{"compound": "SnGeBi4Te8", "system": "two-dimensional crystal", "method": "HSEsol", "theoretical direct gap Eg,dir [eV]": 0.713}
{"compound": "Li4CaMgSi2", "space_group": "R3m", "system": "-2% biaxial strain in the (0001) plane", "method": "PET-OMat-S (machine-learned potential)", "strain energy per atom [meV atom⁻¹]": 3.542, "mean in-plane stress (negative in compression) [GPa]": -1.568}
{"compound": "YAlN2", "space_group": "No. 6", "method": "PBEsol", "CBM effective mass [m0]": 0.33}
{"compound": "rock-salt ZnO", "space_group": "Fm-3m", "system": "+3% shear strain between [110] and [001]", "method": "PBE", "remark": "without LO-TO splitting", "highest phonon wavenumber at q = 0 (without LO–TO splitting) [cm^-1]": 214, "observed": "unstrained ZnO (P63mc): highest zone-centre phonon 551.7 cm⁻¹ (single crystal, 10 K, inelastic neutron scattering)"}
{"compound": "HfSTe", "system": "two-dimensional crystal, +0.5% biaxial strain in its plane", "method": "MS2", "remark": "doubtful", "vacuum work function [eV]": 4.70}
{"compound": "In2SbAs", "space_group": "No. 8", "system": "Cm order", "method": "MS2", "heat of formation [eV per atom]": -0.14}
{"compound": "ZnP3", "space_group": "No. 166", "method": "r²SCAN", "heat of formation [eV per atom]": 0.04}
{"compound": "BaCaVO4", "space_group": "No. 107", "system": "+3% biaxial strain in the (100) plane, other dimensions held", "method": "PBEsol", "remark": "doubtful", "strain energy per atom [meV atom⁻¹]": 15.42}
{"compound": "Hf2SSe3", "space_group": "No. 156", "system": "-0.5% biaxial strain in the (0001) plane", "method": "GW (G₀W₀@PBE)", "theoretical direct gap Eg,dir [eV]": 2.041, "observed": "unstrained Hf2SSe3 (alloy, P-3m1): band gap 1.35 eV (300 K, optical absorption edge)"}
{"compound": "WMoTe4", "space_group": "No. 187", "system": "+4.5% biaxial strain in the (0001) plane", "method": "HSE06", "theoretical E_gap [eV]": 0.63}
{"compound": "Ta2VSi6", "space_group": "No. 21", "system": "+3% biaxial strain in the (001) plane", "method": "SevenNet-l3i5 (machine-learned potential)", "mean atomic volume [Å³ per atom]": 14.7}
{"compound": "MgCaZnO3", "space_group": "No. 156", "method": "PBEsol", "mean atomic volume [Å³ per atom]": 13.6}
{"compound": "silver chromium disulfide", "space_group": "No. 166", "method": "PET-OMat-S (machine-learned potential)", "mean atomic volume [Å³ per atom]": 19.8, "observed": "AgCrS2 (R3m): volume 17.93 Å³/atom (4 K, diffraction)"}
{"compound": "GeSi2N4", "space_group": "No. 11", "system": "+1% biaxial strain in the (001) plane", "method": "GFN1-xTB (tight binding)", "mh* (harmonic average over directions) [m0]": 2.084, "strain energy per atom [meV atom⁻¹]": 2.192, "mean in-plane stress (negative in compression) [GPa]": 2.977}
{"compound": "Sr2Mn2ZnAs3", "space_group": "No. 107", "method": "SevenNet-0 (machine-learned potential)", "remark": "not the ground state", "heat of formation [eV per atom]": -0.41}
{"compound": "ZrTiSe4", "system": "sheet", "method": "rSCAN", "remark": "doubtful: the k-mesh, or the interpolation on it, may be too coarse", "vacuum work function [eV]": 5.42}